Calculated properties

DFT-PBEsol run on Hf2O7SSi2 (space group Cm, no. 8) (remark: doubtful: it includes the strain energy of another functional's geometry) finished: ΔEf = -2.90 eV/atom
SevenNet-0+D3(BJ) (machine-learned potential) run on GeSiN2O (space group Cc), Cc order with 43% unlike pairs finished: configurational energy (P21 ordering taken as zero) = 5.109 meV atom⁻¹
rSCAN run on CdSb2Si (space group P4/mmm, no. 123), using the CuSiSb2 cell parameters (remark: doubtful) finished: average band velocity magnitude at EF = 10.89 10⁵ m/s
DFT-r2SCAN run on RhRu (space group C2, no. 5), (010) in-plane biaxial strain of +1% finished: average volume per atom = 13.8 Å³ per atom
DFT-PBEsol run on AgCrS4Sn (space group P2/m, no. 10) finished: maximum atom-resolved spin moment = 2.772 μ_B
WC run on Ta4MoWCo2 (space group P4/mmm) finished: net magnetization = 0.25 μ_B/atom
PBE+D3(BJ) run on ordered MoS1.75Se0.25 (space group Pm, no. 6), ε_[010] = +0.75%, uniaxial finished: a = 5.468 angstrom, lattice constant b = 3.187 angstrom, c-axis lattice parameter = 12.16 angstrom, calculated density = 5.384 g/cc, average distance from each atom to its closest neighbor = 2.407 angstrom, smallest first-neighbour distance of selenium = 2.520 angstrom
DFT-PBE run on ordered Ga0.5Al1.5O3 (space group R-3, no. 148) finished: average volume per atom = 9.6 Å³ per atom
PBE+D3 run on AlOCl (space group Pmmn), -2% uniaxial strain along [100] finished: average volume per atom = 14.9 Å³ per atom; vs measured: unstrained AlOCl (Pmmn): volume = 16.71 Å³/atom (diffraction)
DFT (LDA) run on Fe3Te3Tl (space group P63/m, no. 176), ε_[0001] = +2%, uniaxial finished: near-Fermi-level density of states (DOS, window half-width ≈ 0.4 eV) = 0.684 states/eV per atom, degree of spin polarisation around EF = 30.74 %, maximum atom-resolved spin moment = 2.046 μ_B
DFT-r2SCAN run on ThCr2Si2-type As2BaRh2, ε_[100] = +1%, uniaxial finished: near-Fermi-level density of states (DOS, window half-width ≈ 0.2 eV) = 0.679 states/eV per atom, energy relative to the unstrained structure = 0.816 meV atom⁻¹, σ (uniaxial, tension positive) = 1.141 GPa
HSE06@PBE run on Al3As4Ga3P2 (space group P3m1, no. 156), +1.12% shear, axes [1-100] and [0001] finished: computed energy band gap = 1.76 eV
DFT-PBEsol run on niobium monophosphide (space group I41md, no. 109) finished: a = 3.319 angstrom, c-axis lattice parameter = 11.28 angstrom, calculated density = 6.621 g/cc, average distance from each atom to its closest neighbor = 2.517 angstrom, smallest first-neighbour distance of phosphorus = 2.517 angstrom, maximum first-shell P–neighbour separation r_max = 2.523 angstrom; vs measured: a = 3.331, c = 11.365 Å, density = 6.48 g/cm³ (β)
MACE-MPA-0 (machine-learned potential) run on AgPt3 (space group Pm-3m, no. 221) finished: average volume per atom = 15.9 Å³ per atom; vs measured: volume = 14.83 Å³/atom (diffraction)
DFT-r2SCAN run on Cu6GaSn (space group Pmm2, no. 25) (remark: doubtful: it includes the strain energy of another functional's geometry) finished: ΔEf = -0.03 eV/atom
DFT-PBEsol run on AlBN2 (space group Cm), +1.5% uniaxial strain along [010] finished: maximum first-shell Al–neighbour separation r_max = 2.129 angstrom, avg. transverse strain εT = -0.286 %
DFT-PBEsol run on GaInSeTe, ultrathin sheet, biaxial in-plane strain ε = +1.2% finished: average distance from each atom to its closest neighbor = 2.630 angstrom, separation of the outermost nuclei along the surface normal = 5.155 angstrom, smallest first-neighbour distance of indium = 2.605 angstrom, maximum first-shell In–neighbour separation r_max = 2.788 angstrom
DFT (LDA) run on La2Sb4Zn3 (space group P-43m, no. 215), at 1 gigapascals finished: computed energy band gap = 0.66 eV
rSCAN run on Co3W (space group Pm-3m, no. 221) finished: net magnetization = 0.25 μ_B/atom
PET-OMAD-S (machine-learned potential) run on C6HfTa4W (space group P3m1, no. 156) finished: bulk modulus B0 = 303 GPa
GFN1-xTB (tight binding) run on InAl3P2As2 (space group Pmm2), at 0.5 GPa finished: average volume per atom = 22.5 Å³ per atom
PBE0 run on AlGaPSb (space group Pmm2, no. 25) finished: computed energy band gap = 1.66 eV
PW91 run on BaAs2 (space group P6/mmm), on the lattice of BaSi2 finished: near-Fermi-level density of states (DOS, window half-width ≈ 0.2 eV) = 0.340 states/eV per atom
PET-MAD-S 1.6 (machine-learned potential) run on dihafnium sulfide (space group P63/mmc, no. 194), at 12 gigapascals (remark: without LO-TO splitting) finished: highest phonon wavenumber at q = 0 (without LO–TO splitting) = 362 1/cm
PBE+rVV10L run on HfZrSe4 (space group P4/mmm) (remark: doubtful) finished: near-Fermi-level density of states (DOS, window half-width ≈ 0.2 eV) = 0.334 states/eV per atom
vdW-DF-cx run on Se (space group Pm-3m) finished: average volume per atom = 22.9 Å³ per atom; vs measured: Se (P21/c): volume = 30.13 Å³/atom (diffraction)
MEAM (force field) run on Co4FeNi3 (space group P3m1, no. 156) finished: average volume per atom = 11.1 Å³ per atom
rVV10 run on AgW (space group Cmmm, no. 65), at 7.5 gigapascals finished: near-Fermi-level density of states (DOS, window half-width ≈ 0.2 eV) = 0.683 states/eV per atom, average band velocity magnitude at EF = 5.703 10⁵ m/s
DFT-PBEsol run on O8SiWY2 (space group I-4, no. 82) finished: average volume per atom = 11.5 Å³ per atom
DFT-PBE run on O2S2Sn3Ti3 (space group C2, no. 5) finished: mean first-shell distance ⟨R⟩ for the Sn site = 2.905 angstrom
r²SCAN+D3(BJ) run on CaCdGe (space group P-62m, no. 189), using the CaCdPb cell parameters (remark: doubtful) finished: near-Fermi-level density of states (DOS, window half-width ≈ 0.2 eV) = 0.122 states/eV per atom
DFT-PBE run on As2Ba2LiNa (space group P-62m, no. 189) finished: effective mass of electrons = 0.19 m_e